At the PBE+D3 level, the (100) ordered HgS$_{0.2}$Te$_{0.8}$ surface in No. 44 (t$_{film}$ = 6.8 Å) shows an electron affinity χ of 3.8 eV.
At the PBE level, hawleyite (CdS) shows a cell volume per atom of 26 Å^3/atom. Experiment gives it a volume of 24.81 Å³/atom (diffraction).
At the PBE level, a neutral vacant Mo site in 2H-MoS$_2$ in No. 194 (24-atom supercell) shows a total magnetization of the cell of 0.000 μB and a largest on-site spin moment of 0.000 μB.
According to PBE, a Zn-on-In substitution (site 2 of 2) in ordered Sc$_{0.5}$In$_{0.5}$N in No. 164 (1 out of 9) (remark: doubtful) has a total magnetization of the cell of 0.496 μB and a largest on-site spin moment of 0.055 μB.